Formula & Symmetry & System & Method & Remark & Theoretical E$_{g}$ [eV] & experimental value \\
\hline
HgCd$_{3}$S$_{2}$Te$_{2}$ & P3m1, trigonal & ε_[0001] = +2%, uniaxial & HSE & doubtful: the gap is so narrow that the bands may be crossed or inverted & 0.12 & - \\
ZrCo2Sb2 & I4/mmm & - & BLYP & - & 0.00 & - \\
CsFrAt$_{2}$ & P4/mmm, tetragonal & under biaxial strain of +1.6% in the (001) plane, other dimensions fixed & SCAN0 & - & 4.43 & - \\
YMoN3 & Pmc21 & - & r2SCANh & - & 1.92 & - \\
AlNbO4 & Cmmm & - & r2SCAN+D3(BJ) & - & 1.89 & - \\
Sr2CdO3 & Imm2 & +0.8% biaxial strain in the (001) plane & AM05 & - & 1.52 & - \\
Au$_{4}$BP & P4/mmm, tetragonal & - & HSE & - & 0.00 & - \\
TaTiRh4Al6 & I4/mmm & - & HSEsol & - & 0.00 & - \\
CuNiTi & I4mm, tetragonal & - & HSE & - & 0.00 & - \\
SnSeS$_{4}$ & P2/m, monoclinic & under an applied pressure of 8 GPa & DFT-LDA & - & 0.38 & - \\
Zn$_{2}$Ru$_{4}$TiGe & P4/mmm, tetragonal & - & AM05 & - & 0.00 & - \\
LuSb₂O₄Cl & P4/mmm & - & HSE & - & 1.72 & - \\
InAuBaGe$_{2}$ & I-4m2, tetragonal & at the lattice parameters of BaAuAgGe$_{2}$ & HSE & - & 0.00 & - \\
Sr$_{5}$CaAs$_{4}$ & P-3m1, trigonal & - & HSEsol & - & 1.31 & - \\
AgNaS & P6$_{3}$/mmc, hexagonal & - & r2SCAN+D3(BJ) & - & 0.38 & - \\
Ta$_{2}$Li$_{2}$SeS$_{3}$ & P3m1, trigonal & ε_[1-100] = +1.5%, uniaxial & r²SCAN & - & 0.83 & - \\
Al$_{3}$In$_{5}$As$_{8}$ & R3m, rhombohedral & - & HSE & - & 0.94 & - \\
AgF$_{2}$H & P6$_{3}$/mmc, hexagonal & - & RS-DDH & - & 6.16 & - \\
AuCaAs & P-6m2, hexagonal & ε_[1-100] = +4.5%, uniaxial & GW (G0W0@PBE) & - & 0.00 & - \\
NaCaSCl & R3m, rhombohedral & - & rVV10 & - & 2.91 & - \\
Al$_{3}$NiZnIrZr$_{3}$ & P-6, hexagonal & - & DFT-LDA & - & 0.00 & - \\
BiY$_{3}$Se$_{4}$F$_{4}$ & P3m1, trigonal & - & DD-RSH-CAM & - & 2.84 & - \\
Sr2Bi2O7 & Imma & - & r2SCAN+D3(BJ)+SOC & - & 0.88 & - \\
ZnCd$_{3}$Se$_{4}$ & R3m, rhombohedral & - & HSE & - & 1.57 & - \\
PbIn$_{2}$SrCl$_{6}$ & R3, rhombohedral & at the lattice parameters of CaIn$_{2}$PbCl$_{6}$ & HLE17 & - & 4.00 & - \\
Ni$_{2}$CaAs$_{2}$ & P-3m1, trigonal & - & r²SCAN & - & 0.00 & Ni2CaAs2 (I4/mmm): band gap 0 eV (a metal, no gap) \\
tetragonal molybdenum monoboride & - & +0.8% (100) biaxial strain & HSE & - & 0.00 & unstrained MoB (α, I41/amd): band gap 0 eV (metallic, no gap) \\
Na3AgBr3I & Cm & - & r²SCAN & - & 3.42 & - \\
Ga$_{3}$B$_{2}$NSb$_{4}$ & R3m, rhombohedral & - & HSE & - & 0.00 & - \\
La2Se2Po & C2/m & - & HSE & - & 2.18 & - \\
PdRuLa$_{2}$ & Amm2, orthorhombic & - & HSE & - & 0.00 & - \\
CSi9 & I-4 & - & DFT-LDA & - & 0.66 & - \\